Simulation summary

According to r2SCAN, Ti$_3$RuCN$_3$ (space group R3m) has a volume per atom of 10 Å^3/atom.
At the r2SCAN level, Ra$_2$ZnSO$_6$ (space group Fm-3m) shows a ΔE$_f$ of -1.8 eV per atom.
According to r2SCAN, SrBi$_2$SnO$_6$ (space group R3) (at a pressure of 4 GPa) has a lowest zone-center optical phonon frequency (negative if imaginary) of 80.52 1/cm, an average high-frequency dielectric constant of 5.212, a long-wavelength index of refraction (isotropic average) of 2.283 and a birefringence Δn (n$_e$ − n$_o$) of -0.087.
At the GFN1-xTB (tight binding) level, SnGeSi (space group P3m1) (ε$_{biax}$ = +2% in the (0001) plane, all other strains zero) (remark: without LO-TO splitting) shows a highest optical phonon frequency at Γ of 420 1/cm.
According to r2SCAN, ScTaO$_4$ (space group I4$_1$md) has a ρ of 6.764 g/cm3, a mean nearest-neighbour distance of 1.979 Å, an a-axis lattice constant of 6.728 Å, a cell length c of 6.288 Å and a mean distance between the scandium site and the 6 closest atoms of 2.102 Å.
According to PBEsol on HSE06 bands+SOC, YZnAsO (space group P4/nmm) has a directionally averaged electron mobility at 300 K of 100.8 cm²/(V s), a 300 K electron mobility parallel to the basal plane of 130.1 cm²/(V s), a μ$_e$ along c at 300 K of 42.26 cm²/(V s), a p-type carrier mobility at 300 K (orientational average) of 51.34 cm²/(V s), a hole mobility perpendicular to the c axis at 300 K of 68.12 cm²/(V s) and an out-of-plane (c-axis) hole mobility at 300 K of 17.78 cm²/(V s).
According to PBEsol, B1 InN (under +6.75% shear between [110] and [001]) has a calculated bandgap of 0.0 eV. In experiments on unstrained InN (P63mc), the band gap is 0.7 eV (approximate).
At the PBEsol level, In$_7$P$_2$As$_2$Sb$_3$ (space group R3m) shows a ΔE$_f$ of -0.1 eV per atom.
According to HSE06, HfTiInAl (space group P4mm) has a ΔE$_f$ of -0.3 eV per atom.
According to SevenNet-0 (machine-learned potential), Mo$_2$N (space group Pmmn) has a volume per atom of 12 Å^3/atom. When Mo2N (I41/amd) is measured, the volume is 11.76 Å³/atom (diffraction).
At the HSE06+D3 level, Te$_2$Se (space group P6$_3$mc) (+3% uniaxial deformation along [1-100], cell otherwise fixed) shows a calculated minimum direct band gap of 0.869 eV, an elastic strain energy of 5.313 meV per atom and a uniaxial stress (+ tensile, − compressive) of 1.847 GPa.
At the r2SCAN level, Li2TeF6 (space group P-31m) (remark: doubtful) shows a m$_e$* of 1.68 m₀.